DFT results

compound & space group & system & method & remark & result & experiment \\
\hline
intermetallic Ta2Nb3Pd & Cmmm & - & PBEsol & - & DOS near EF (about ±0.2 eV) 0.894 states/eV per atom; GH 66.76 GPa; Hill-averaged Young's modulus 180.3 GPa; Voigt-Reuss-Hill Poisson ratio ν_VRH 0.350; longitudinal sound velocity vl (polycrystalline) 4.885 km/s; isotropic aggregate VS 2.346 km/s & - \\
InBi2Se4 & Pbam & on the lattice of InBi2S4 & r²SCAN & - & DOS near EF (about ±0.4 eV) 0.360 states/eV per atom & - \\
Mg2SnCdSe4 & C2/m & - & PET-OMat-S+D3(BJ) (machine-learned potential) & - & formation energy from the elements -0.86 eV/atom & - \\
HfMo5 & Cmmm & - & PET-OMat-S (machine-learned potential) & - & bulk modulus B 216 GPa & - \\
LiHg2GaTe4 & I-42m & - & PET-OMat-S (machine-learned potential) & - & elastic constant C44 19.40 GPa; Voigt-Reuss-Hill Poisson ratio ν_VRH 0.299; longitudinal sound velocity vl (polycrystalline) 2.794 km/s; isotropic aggregate VS 1.495 km/s; Debye temperature ΘD from the average sound velocity 153.8 K & - \\
intermetallic Ti3Cu4 & I4/mmm & - & SOGGA & - & DOS near EF (about ±0.2 eV) 0.542 states/eV per atom; spin polarization around the Fermi energy 3.36 %; maximum local spin moment 0.245 Bohr magnetons & ordered moment = 0.17 μB (single crystal, for Ti, 5 K, single-crystal neutron diffraction) \\
Zr3S2Se2Te2 & P3m1 & P3m1 ordering, 18% unlike pairs & PET-OMat-S (machine-learned potential) & doubtful: it includes the strain energy of another functional's geometry & formation energy from the elements -1.11 eV/atom & - \\
iron cobalt platinum nitride FeCo2PtN & P4/mmm & (001) in-plane biaxial strain of +2% & HSE12 & - & computed band gap Eg 0.00 eV & - \\
B4SbAs3 & P-43m & - & PBEsol & - & computed direct band gap 1.061 eV & - \\
tantalum tungsten molybdenum selenide Ta2WMoSe8 & P-6m2 & +0.8% axial strain in the [11-20] direction & r²SCAN+D3(BJ) & - & volume per atom 21.4 Å³ per atom & - \\
AlB2-type NbB2 & P6/mmm & +4.5% shear strain between [11-20] and [0001] & PBEsol & - & DOS near EF (about ±0.2 eV) 0.335 states/eV per atom; ⟨vF⟩ 8.202 10⁵ m/s; strain energy Es 13.88 meV per atom; τ_shear 10.83 GPa & - \\
intermetallic ZrPd2Cu & I4/mmm & - & PBEsol & without LO-TO splitting & top zone-centre optical mode 203 cm^-1 & - \\
scandium carbide Sc3C & R-3c & - & SevenNet-l3i5 (machine-learned potential) & - & elastic constant C44 35.25 GPa; Voigt-Reuss-Hill Poisson ratio ν_VRH 0.309; longitudinal sound velocity vl (polycrystalline) 6.333 km/s; isotropic aggregate VS 3.332 km/s; Debye temperature ΘD from the average sound velocity 414.7 K & - \\
calcium zinc silicide CaZnSi & P63/mmc & (0001) in-plane biaxial strain of -0.75% & PBEsol & - & volume per atom 20.3 Å³ per atom & - \\
PbZn2STe2 & Imm2 & - & PET-OMat-S (machine-learned potential) & without LO-TO splitting & top zone-centre optical mode 228 cm^-1 & - \\
MgSn2O3 & C2/m & -2% biaxial strain in the (001) plane & rev-vdW-DF2 & - & computed band gap Eg 1.69 eV & - \\
intermetallic Ni5In2 & Cccm & - & PET-OMat-S (machine-learned potential) & - & wavenumber of the lowest-lying optical phonon at the Brillouin zone centre (negative if imaginary) 58.36 cm^-1 & - \\
Cd6S2SeTe3 & Cm & (001) in-plane biaxial strain of -1% & Stillinger-Weber (force field) & - & volume per atom 29.3 Å³ per atom & - \\
intermetallic Au2Ga & Fm-3m & - & WC & - & DOS near EF (about ±0.2 eV) 0.356 states/eV per atom; ⟨vF⟩ 12.43 10⁵ m/s & - \\
Ag3Cd & Pm-3m & - & r²SCAN & - & bulk modulus B 96 GPa & - \\
hafnium cobalt nickel silicide Hf2CoNiSi4 & Pm & - & r²SCAN & - & formation energy from the elements -0.59 eV/atom & - \\
Gd2S3-type scandium oxide & - & - & DD-RSH-CAM & - & computed band gap Eg 4.99 eV & Sc2O3 (cubic, Ia-3): band gap = 6.0 eV \\
Ag2CoSiTe4 & I-4 & - & PBEsol & not the ground state & formation energy from the elements 0.04 eV/atom & - \\
intermetallic MgSc2Rh & P4/mmm & - & MACE-MPA-0 (machine-learned potential) & - & wavenumber of the lowest-lying optical phonon at the Brillouin zone centre (negative if imaginary) 114.0 cm^-1 & - \\
intermetallic ZrMn2 & Fd-3m & - & PBEsol+DMFT & - & maximum long-time d-shell magnetic moment in the paramagnetic phase 1.209 Bohr magnetons; maximum equal-time d-shell moment 2.398 Bohr magnetons; quasiparticle mass enhancement 1/Z 2.386 & - \\
MgLa2SiO6 & R-3 & - & PBEsol & - & volume per atom 11.0 Å³ per atom & - \\
Hf7SiC2N2 & Pmm2 & - & BEEF-vdW & - & DOS near EF (about ±0.4 eV) 0.498 states/eV per atom & - \\
VTiNbS6 & Cm & -0.75% uniaxial strain along [010] & rev-vdW-DF2 & - & longest Ti bond length in the first coordination shell 2.484 Å; average transverse strain 0.180 % & - \\
HgZn5S5Se & P3m1 & - & PBEsol & - & wavenumber of the lowest-lying optical phonon at the Brillouin zone centre (negative if imaginary) 26.44 cm^-1; strong-absorption onset (α = 10 μm⁻¹) 2.951 eV; reflectance at 589 nm 23.63 %; refractive index at 589 nm 2.870; imaginary refractive index (589 nm) 0.236; refractive index at 193 nm 2.433 & - \\
InGa3As3Sb & R3m & - & HSE06 & - & computed band gap Eg 0.00 eV & - \\
intermetallic Pd2Zn3 & P-3m1 & (0001) in-plane biaxial strain of +3% & LDA & - & DOS near EF (about ±0.2 eV) 0.363 states/eV per atom; strain energy Es 19.35 meV per atom; direction-averaged in-plane stress σip (positive for tension) 6.748 GPa & - \\
intermetallic ZrVFe3Co & R3m & at the lattice parameters of ZrNbFe3Co & MS-PBEl & - & DOS near EF (about ±0.4 eV) 1.054 states/eV per atom; spin polarization around the Fermi energy 9.06 %; maximum local spin moment 1.812 Bohr magnetons & - \\